When ordered Si0.5Sn0.5 [P6_3mc, hexagonal] (+1% biaxial strain in the (0001) plane) is calculated with GFN1-xTB (tight binding), the lowest zone-center optical phonon frequency (negative if imaginary) is 25.99 cm⁻¹.
We ran PBE0 on Na6NAs [P-6m2] and found that its theoretical Eg (direct) is 0.409 eV.
When Ge2SiN4 [Cc, monoclinic] (-1% uniaxial strain along [010]) is calculated with r²SCAN (remark: doubtful), the hole eff. mass (directional harmonic avg.) is 1.390 m0.
When zinc-blende GaP [F-43m, cubic] is calculated with GGA-PBEsol (remark: without LO-TO splitting), the highest Γ-point phonon frequency is 357 cm⁻¹. Experiment gives it a highest zone-centre phonon of 367.3 cm⁻¹ (zinc blende, 300 K, Raman scattering).
We ran MACE-MPA-0 (machine-learned potential) on LaScO3 [P3m1, trigonal] (at 12 GPa) and found that its mean atomic volume is 13.0 Å^3/atom. Experiment gives LaScO3 (Pnma) at ambient pressure a volume of 13.31 Å³/atom (diffraction).
We ran rev-vdW-DF2 on Sn2SiS4 [P2_1/c, monoclinic] and found that its mean atomic volume is 24.1 Å^3/atom.
When Ba2PbSnO6 [Fm-3m, cubic] is calculated with HSE, the theoretical Eg (direct) is 0.854 eV.
When ZnAl7 [R-3m, rhombohedral] is calculated with PET-MAD-S 1.6 (machine-learned potential), the formation energy per atom is 0.01 eV atom⁻¹.
When Na4SnO4 [P-1, triclinic] (-2% uniaxial strain along [001]) is calculated with PBE0@PBE, the theoretical band gap is 4.40 eV.
We ran r²SCAN on B2 InY and found that its crystal density is 6.394 g cm⁻³, its average nearest-neighbor distance ⟨dNN⟩ is 3.251 Å, its a-axis length is 3.754 Å and its mean In-site bond distance (CN = 8) is 3.251 Å. Measurements on InY (Pm-3m) find a = 3.806 Å (CsCl type, 298 K).
We ran PBE+D3(BJ) on SbVSe4 [P6_3/mmc, hexagonal] (-2.4% biaxial strain in the (0001) plane) and found that its a-axis length is 3.450 Å, its unit cell dimension c is 25.18 Å, its crystal density is 6.253 g cm⁻³, its average nearest-neighbor distance ⟨dNN⟩ is 2.642 Å, its shortest bond length from V to its first coordination sphere is 2.505 Å and its longest V bond length in the first coordination shell is 2.505 Å.
When ordered Hf0.5Ti0.5 [Cm, monoclinic] is calculated with optB86b-vdW (remark: doubtful: it includes the strain energy of another functional's geometry), the formation energy per atom is 0.04 eV atom⁻¹.
We ran PET-MAD-S 1.6 (machine-learned potential) on Zr3CN [R-3] and found that its compression modulus is 167 GPa.
When TiMo2ReS8 [P3m1, trigonal] is calculated with PBE+D3(BJ), the net magnetization is 0.05 Bohr magnetons per atom.
When TaPtS2Se2 [C2/m] is calculated with r2SCAN+rVV10, the DOS within ~0.2 eV of EF is 0.488 states/eV per atom.
When HgZnSeTe [R3m, rhombohedral] (+1.2% biaxial strain in the (0001) plane) is calculated with GGA-PBE, the strain energy is 2.159 meV/atom and the average in-plane stress (σxx + σyy)/2 (tensile > 0) is 0.949 GPa.
We ran PET-MAD-S 1.6 (machine-learned potential) on Hf2PtNiGe2 [P-4m2, tetragonal] (+1% biaxial strain in the (001) plane) and found that its strain energy is 2.238 meV/atom and its average in-plane stress (σxx + σyy)/2 (tensile > 0) is 1.996 GPa.
We ran GGA-PBE on Cr2MoN3 [Immm, orthorhombic] and found that its DOS within ~0.2 eV of EF is 0.397 states/eV per atom, its electron spin polarization in an energy window around EF is -7.22 % and its largest on-site spin moment is 2.481 μ_B.
When Ca4ZrMn3O12 [Amm2] is calculated with PBE+U, the mean atomic volume is 11.8 Å^3/atom.
When BaCaZr2O6 [I-42m] is calculated with r2SCANh, the theoretical Eg (direct) is 5.155 eV.
When Ba2LaAg5Te6 [C2/m, monoclinic] is calculated with HSE06@PBE, the theoretical band gap is 1.54 eV.
We ran PET-OMAD-S (machine-learned potential) on ordered Sn0.125Si0.875C [P3m1, trigonal] (+1.6% biaxial strain in the (0001) plane) and found that its mean atomic volume is 11.3 Å^3/atom.
We ran GGA-PBEsol on SrHfO3 [Cmcm] and found that its formation energy per atom is -3.49 eV atom⁻¹. When SrHfO3 (Pnma) is measured, the formation enthalpy is -426.26 kcal/mol (298 K).
When Li2TiWO6 [R3, rhombohedral] (+2.4% uniaxial strain along [0001]) is calculated with GGA-PBEsol, the theoretical band gap is 2.93 eV.
When Ta3As5 [Pmmm] is calculated with PET-OMAD-S (machine-learned potential), the mean atomic volume is 16.6 Å^3/atom.
When ScGaO3 [R3c, rhombohedral] is calculated with GGA-PBEsol (remark: doubtful), the electron effective mass m* is 0.48 m0.
We ran GGA-PBE on TaNbMo [P3m1, trigonal] and found that its crystal density is 11.86 g cm⁻³, its average nearest-neighbor distance ⟨dNN⟩ is 2.780 Å, its a-axis length is 4.552 Å, its unit cell dimension c is 2.885 Å and its mean Nb-site bond distance (CN = 8) is 2.825 Å.
We ran GGA-PBEsol on ordered Ta0.5Nb0.5Al3 [C2/m, monoclinic] and found that its shortest bond length from Al to its first coordination sphere is 2.701 Å and its longest Al bond length in the first coordination shell is 2.869 Å.
We ran PBE+U on Y2NiSi4O12 [C2/m] and found that its net magnetization is 0.10 Bohr magnetons per atom.
We ran HSE on a sheet of Bi3SbS6 (remark: doubtful) and found that its CBM depth below vacuum is 5.10 eV.
When GaAlBN3 [P3m1] (at 4 GPa) is calculated with HSE06@PBE, the theoretical Eg (direct) is 4.670 eV.
We ran r²SCAN on NbPbS2 [P6_3/mmc, hexagonal] and found that its arithmetic mean of the Voigt and Reuss shear moduli is 28.50 GPa, its isotropic Young's modulus in the Voigt–Reuss–Hill (VRH) scheme is 76.11 GPa, its elastic modulus C11 is 157.9 GPa, its elastic modulus C12 is 51.06 GPa, its elastic modulus C13 is 22.06 GPa and its elastic modulus C33 is 187.9 GPa.